In the lab, SiSe2 (Ibam) shows a formation enthalpy of -0.61 eV/atom (298 K, thermochemical tables). We ran PBEsol on orthorhombic silicon diselenide and found that its energy of formation is -0.40 eV/atom.
As measured, In6S7 (P21/m) has a band gap of 0.64 eV (single crystal, electrical conductivity and Hall coefficient against temperature). When In6S7 (P21/m) is calculated with HSE06, the theoretical least direct gap is 0.92 eV.
Experimentally, UN (Fm-3m) has an ordered moment of 0.75 μB (NaCl type, for U, extrapolated to 0 K, neutron diffraction). We ran vdW-DF2 on rock-salt uranium nitride and found that its spin moment of U is 1.51 μB.
When Eu2ZnGe2OS6 (P-421m) is calculated with PBE, the volume is 22.9 Å³/atom.
When Ca2Fe2O5 (Pnma) is measured, the volume is 12.40 Å³/atom (diffraction). We ran HSEsol on brownmillerite dicalcium ferrite and found that its volume is 12.1 Å³/atom.
We ran SCAN on monoclinic aluminum bromide (P21/c, #14) and found that its theoretical least direct gap is 4.68 eV.
When monoclinic CaSnSiO5 (C2/c, #15) is calculated with HSE06+D3, the theoretical band gap is 5.55 eV.
As measured, Mn3Ta2O8 (I41/a) has a = 11.273 Å (tetragonal anion-deficient fluorite-related, 300 K, powder neutron diffraction). We ran optB86b-vdW on Mn3Ta2O8 (I41/a) and found that its lattice constant a is 11.230 Å and its lattice constant c is 9.799 Å.
When NbMn2 (P63/mmc) is calculated with r2SCAN+D4, the volume is 14.6 Å³/atom.
In the lab, BP (F-43m) shows a refractive index of 3.34 (at 458 nm, 298 K, Brewster angle). When zinc-blende boron phosphide (F-43m, #216) is calculated with HSE06+D3 (remark: of the electrons alone, at long wavelengths), the refractive index is 2.89 and the birefringence is 0.000.
When monoclinic Na7Co2O6 (C2/c, #15) is calculated with r2SCAN+U, the net moment is 0.07 μB/atom.
Experiment gives Si (Fd-3m) a zone-centre LO phonon of 15.69 THz, or 523.4 cm⁻¹ (diamond). We ran PBE+D3 on diamond cubic Si (Fd-3m) and found that its highest phonon at Γ with LO-TO splitting is 517 cm⁻¹.
As measured, NaBrO3 (P213) has a = 6.703 Å (cubic). We ran optB86b-vdW on cubic sodium bromate (P213, #198) and found that its lattice constant a is 6.684 Å.
In experiments on NaNiO2 (C2/m), the volume is 9.98 Å³/atom (diffraction). When O'3-NaNiO2 (C2/m) is calculated with revTPSS, the volume is 9.9 Å³/atom.
When rock-salt barium oxide (Fm-3m, #225) is calculated with PET-OMATPES (a learned potential that was trained on r2SCAN), at its own relaxed structure and not DFT's, the volume is 21.2 Å³/atom.
When xenotime ytterbium phosphate is calculated with r2SCAN+D4, the spin moment of Yb is 0.97 μB.
Experimentally, Mn3Sn (P63/mmc) has an ordered moment of 3 μB (for Mn, by neutron diffraction). When Mn3Sn (P63/mmc) is calculated with PBE+D3, the spin moment of Mn is 2.40 μB.
In the lab, NaH (Fm-3m) shows a volume of 14.53 Å³/atom (diffraction). We ran SCAN on NaCl-type sodium hydride and found that its volume is 13.3 Å³/atom.
As measured, ZrMo2 (Fd-3m) has a formation enthalpy of -17.4 kJ/mol (powder, high-temperature direct synthesis calorimetry). When C15 ZrMo2 (Fd-3m, #227) (r2SCAN-optimized structure) is calculated with RPA (remark: from hcp Zr), the energy of formation is -0.13 eV/atom.
In the lab, BaCu2GeS4 (P31) shows a volume of 21.65 Å³/atom (diffraction). We ran HSE06+D3 on BaCu2GeS4 (P3121) and found that its volume is 20.9 Å³/atom.
When hexagonal Nd3Ni13B2 (P6/mmm, #191) is calculated with optB88-vdW, the energy of formation is -0.40 eV/atom.
When NiS2 (Pa-3) is measured, the ordered moment is 1.17 μB (for Ni). We ran LAK on cubic nickel disulfide and found that its spin moment of Ni is 1.48 μB.
We ran revTPSS on Pb5S2I6 (C2/m) and found that its energy of formation is -0.60 eV/atom.
As measured, TbB4 (P4/mbm) has a volume of 10.22 Å³/atom (diffraction). We ran AM05 on tetragonal terbium tetraboride (P4/mbm, #127) and found that its volume is 10.0 Å³/atom.